At the r²SCAN+U level, tetragonal CrPdLiF6 (space group P42nm) shows a degree of spin polarisation of a current flowing in the best direction of 0.0 %, a maximal altermagnetic spin-splitting energy of 0.00 eV, an average altermagnetic spin splitting of 0.000 eV and an altermagnetic (AM) stabilisation energy ΔE = min(E_non-AM) − min(EAM) of -2.3 meV per magnetic atom.

According to HSEsol, BaGa2SiTe6 (space group P1) has an enthalpy of formation of -0.66 eV per atom.

At the r²SCAN+rVV10 level, rhombohedral BiSb3Te3 (space group R3m) shows a net magnetization of 0.00 Bohr magnetons per atom.

At the r2SCAN meta-GGA level, tetragonal Sr2CuO5C (space group P-421m) shows a D_calc of 4.80 g/cc, a ΔE vs. competing phases of 30 meV per atom and a cohesive energy of the solid of 5.46 eV per atom.

According to r²SCAN+rVV10, tetragonal Ag2CsAs (space group I41/amd) has an enthalpy of formation of -0.17 eV per atom.

At the r2SCAN meta-GGA level, orthorhombic ZnAu4RhLa3 (space group Amm2) shows a net magnetization of 0.00 Bohr magnetons per atom.

At the DFT (PBEsol) level, Tl3TaSe4 (space group I-43m) shows an average volume per atom of 29.8 Å^3/atom.

At the DFT (PBE) level, SrCuBi (space group P63/mmc) shows a net magnetization of 0.00 Bohr magnetons per atom.

According to DFT (PBE), cubic Ir2Os3Hf4Sb4 (space group P-43m) has a net magnetization of 0.00 Bohr magnetons per atom.

According to r2SCAN meta-GGA, orthorhombic Mn2NbB4 (space group Immm) has a net magnetization of 0.67 Bohr magnetons per atom.

At the r2SCAN meta-GGA level, cubic ThBeO3 (space group Pm-3m) shows a calculated min. direct gap of 3.30 eV.

According to DFT (PBE), tetragonal CeB4C2 (space group I4/mmm) has a largest atom-resolved magnetic moment of 0.26 μB, a magnetization of 0.05 T, an absolute spin polarisation at the Fermi level of 72 % and a min(E_non-FM) − EFM of 3 meV per magnetic atom.

At the r2SCAN meta-GGA level, Ba2MnUO6 (space group Fm-3m) shows a largest atom-resolved magnetic moment of 4.06 μB, a magnetization of 0.39 T and a min(E_non-FM) − EFM of 1 meV per magnetic atom.

According to r2SCAN meta-GGA, orthorhombic CsCuCl3O4 (space group Cmcm) has an enthalpy of formation of -0.72 eV per atom.

At the r2SCAN meta-GGA level, Mg3Co5Ni4B6 (space group P2) shows an enthalpy of formation of -0.29 eV per atom.

At the HSE06 hybrid DFT level, hexagonal Sc3C2Cl (space group P63/mmc) shows a calculated min. direct gap of 1.29 eV.

According to r2SCAN meta-GGA, trigonal PbNaRbF6 (space group P312) has a calculated min. direct gap of 4.59 eV.

According to DFT (PBE), rhombohedral Mo5Si2N8 (space group R3m) has a net magnetization of 0.00 Bohr magnetons per atom.

According to r2SCAN meta-GGA, monoclinic Hg2CuAsSe4 (space group Cm) has a net magnetization of 0.00 Bohr magnetons per atom.

According to r²SCAN+rVV10, orthorhombic technetium tribromide (space group Fddd) has a ΔE vs. competing phases of 28 meV per atom, a cohesive energy of the solid of 3.28 eV per atom and an electronic density of states at the Fermi level N(EF) of 0.06 per eV per atom.

According to HSE06 with spin-orbit coupling, Rb2PdI6 (space group Fm-3m) has a difference between the direct and fundamental band gaps (HSE06+SOC) of 0.18 eV and a HSE06 band gap reduction due to spin-orbit coupling of 0.07 eV.

According to DFT (PBE), hexagonal FeMnGe has a D_calc of 8.07 g/cc, a ΔE vs. competing phases of 51 meV per atom, a cohesive energy of the solid of 4.24 eV per atom and an electronic density of states at the Fermi level N(EF) of 0.80 per eV per atom.

According to PBE force theorem, rhombohedral Be2Cu3F13 (space group R-3) (transition: Curie) has a θCW (magnetic force theorem) of -239 K.

When BaHf(BO3)2 (R3c) is measured, the volume is 13.00 Å³/atom (295 K, diffraction). At the DFT (PBE) level, BaHf(BO3)2 (space group C2/c) shows an average volume per atom of 12.3 Å^3/atom.